DFT results

Task: estimate the r²SCAN result for Hf5ZrN6 (P-6m2, no. 187) (remark: doubtful: it includes the strain energy of another functional's geometry).
Answer: formation enthalpy -1.97 eV atom⁻¹

Q: What does GGA-PBE give for ordered Mg0.5Zn0.5F2 (P-421m, no. 113) (+1% isotropic strain within the (001) plane)?
A: The strain energy is 0.827 meV atom⁻¹ and the average in-plane stress (tensile positive) is 1.406 GPa.

Q: What does PET-MAD-S 1.6 (machine-learned potential) give for Cu2AuIn (F-43m, no. 216)?
A: The volume is 15.6 Å³/atom.

Experimentally, unstrained ZnS (P63mc) has a volume of 19.81 Å³/atom (diffraction).
Q: What does PET-OMat-S (machine-learned potential) give for hexagonal ZnS (-1.5% isotropic strain within the (0001) plane)?
A: The volume is 19.8 Å³/atom.

Task: estimate the MACE-MPA-0 (machine-learned potential) result for Sr3HfRuO7 (I4mm, no. 107).
Answer: VRH shear modulus G 66.15 GPa, VRH Young's modulus 170.7 GPa, C11 240.7 GPa, C12 70.82 GPa, C13 90.51 GPa and C33 237.4 GPa

Task: estimate the GGA-PBEsol result for NbSSe (P3m1, no. 156) (+2.4% isotropic strain within the (0001) plane) (remark: doubtful).
Answer: average DOS within approximately ±0.4 eV of the Fermi level 0.721 states/eV per atom

Q: What does HSE give for AgScBi2O7 (I-4m2, no. 119) (at p = 2.5 GPa)?
A: The calculated bandgap is 0.00 eV.

Q: What does GGA-PBEsol give for In3AlN2Sb2 (Pmm2) (-2.4% uniaxial strain along [010])?
A: The unit-cell parameter a is 3.298 angstrom, the length of lattice vector b is 4.186 angstrom, the lattice parameter c is 12.64 angstrom, the mass density is 6.115 g cm⁻³, the mean NN distance is 2.261 angstrom and the minimum first-shell distance around Sb is 2.686 angstrom.

As measured, CuO (C2/c) has a volume of 10.13 Å³/atom (diffraction).
Task: estimate the GGA-PBE result for zinc-blende CuO.
Answer: volume 11.8 Å³/atom

Task: estimate the optB88-vdW result for Y4PN3 (Pm-3m, no. 221).
Answer: VRH shear modulus G 98.66 GPa, VRH Young's modulus 235.9 GPa, C11 276.4 GPa, C12 55.62 GPa and C44 91.51 GPa

Task: estimate the PET-OMAD-S (machine-learned potential) result for Cd2Zn2PbGeO8 (Pmm2, no. 25) (+3% [100]/[010] shear strain).
Answer: strain energy 1.334 meV atom⁻¹ and shear stress τ 1.115 GPa

Task: estimate the r2SCAN+D3(BJ) result for SnF2Br2 (Cmmm, no. 65) (+1.2% isotropic strain within the (010) plane) (remark: doubtful).
Answer: reciprocal of the direction-averaged inverse hole effective mass 3.695 m0

Task: estimate the BLYP+D3(BJ) result for TlGa3AlSb5 (R3m, no. 160).
Answer: volume 30.9 Å³/atom

Measurements on LuMo2Fe10 (ThMn12 type, I4/mmm) find a saturation moment per atom of 0.815 μB (4.2 K).
Task: estimate the GGA-PBE result for LuMo2Fe10 (Immm, no. 71).
Answer: net magnetic moment μ 1.39 μB/atom

Q: What does GGA-PBE give for Sr2HfZrO6 (Pmm2) (remark: doubtful: it includes the strain energy of another functional's geometry)?
A: The formation enthalpy is -3.32 eV atom⁻¹.

Task: estimate the Stillinger-Weber (force field) result for Cd6S3Te2Se (P31m, no. 157).
Answer: frequency of the lowest Γ-point optical mode (negative values denote imaginary frequencies) 75.43 cm^-1